Calculated properties

According to DFT (r2SCAN), Rb2LuSbTe4 (P2/m) has an average volume per atom of 37 Å^3/atom.

According to DFT (r2SCAN), Cd5ZnNi4Pd2 (I4/mmm) (remark: without LO-TO splitting) has a maximum zone-center phonon frequency (no LO-TO splitting) of 232 cm-1.

According to DD-PBE0, LiNa3H4S4 (P1) (on the lattice of Na3LiH4Se4) has a computed minimum direct energy gap of 6.046 eV.

According to SCAN, CaCsP (P-62m) (remark: doubtful: it includes the strain energy of another functional's geometry) has an E_form of -0.3 eV/atom.

According to hybrid DFT (HSE06), wurtzite gallium nitride (P6_3mc) has a computed E_g of 3.2 eV. Experiment gives it a band gap of 3.4 eV (bulk).

At the DFT (LDA) level, Si7C (I-42m) (at 10 GPa) shows a computed E_g of 0.2 eV.

According to HISS, paramontroseite vanadium dioxide (Pnma) (+2% biaxial strain in the (001) plane) has an average volume per atom of 11 Å^3/atom. When unstrained VO2 (Pnma) is measured, the volume is 11.21 Å³/atom (diffraction).

According to DFT-PBEsol, TaLaCa2O6 (C2/m) (remark: without LO-TO splitting) has a maximum zone-center phonon frequency (no LO-TO splitting) of 762 cm-1.